DFT results

Calculations on vacancy-ordered double perovskite potassium bromoplatinate (Fm-3m, no. 225) with PW91 yield a calculated smallest direct gap of 1.095 eV.
Experiment gives bulk In (I4/mmm) a band gap of 0 eV (a metal, no gap). With PBE, we obtain for the (001) face of indium metal (Fm-3m, no. 225) (16.8 Å thick film) a calculated band gap of 0.00 eV.
Calculations on the (110) face of HgMgS2 (P4/mmm, no. 123) (5.3 Å thick film) with PBEsol yield a work function of 4.94 eV.
Calculations on a freestanding sheet of Bi3SbSe2Te4 with PBE (remark: doubtful) yield an electron affinity of 4.17 eV.
Calculations on the (11-20) surface of Si3GeSn2 (P3m1) (8.4 Å film, hydrogen-capped) with PBE yield an electron affinity of 3.50 eV.
Calculations on a neutral vacancy on the B sublattice (V_B) in alpha-lithium metaborate (32-atom supercell, referenced to the pure elements) with PBEsol yield a formation energy of 10.89 eV.
Calculations on a neutral vacancy on the Mo sublattice (V_Mo) (site 3 of 3) in WMo3S3Te5 (Cm, no. 8) (24-atom supercell, referenced to the pure elements) with rev-vdW-DF2 (remark: doubtful: it includes the strain energy of another functional's geometry) yield a formation energy of 4.40 eV.
With PBE, we obtain for YCI (C2/m, no. 12) (remark: doubtful: it includes the strain energy of another functional's geometry) a formation energy of -0.99 eV/atom.
As measured, GaSe (phase not stated) has an electron affinity of 3.35 eV. With LDA, we obtain for a freestanding sheet of 2H beta-gallium monoselenide (3L) an electron affinity of 4.20 eV.
Calculations on the (100) surface of Sr2GaSbO6 (I4/m) (5.5 Å film) with PBEsol yield a surface energy of 1.01 J/m2.
Calculations on a freestanding sheet of romarchite (tin(II) oxide) (5L) with PBE+D3(BJ) yield a cleavage energy of 0.58 J/m2.
Calculations on HfMoO5 (Pm, no. 6) with SevenNet-l3i5 (machine-learned potential) yield a volume of 14.3 Å³/atom.
Calculations on the (100) face of Mn2FeSn (Ama2, no. 40) (6.4 Å thick film) with PBE yield a mean distance to the nearest neighbour of 2.562 Å, a distance between the film's outermost nuclei of 4.982 Å and a shortest distance between two atoms of 2.447 Å.
Calculations on NaLiAg8Cl10 (P-1, no. 2) with RPBE yield a mean electron effective mass of 0.32 m_e.
Measurements on Ge (Fd-3m) find a volume of 22.64 Å³/atom (298 K, diffraction). Calculations on germanium-I with SevenNet-l3i5 (machine-learned potential) yield a volume of 23.8 Å³/atom.
With rev-vdW-DF2, we obtain for CaGe2 (P-3m1) a calculated band gap of 0.00 eV.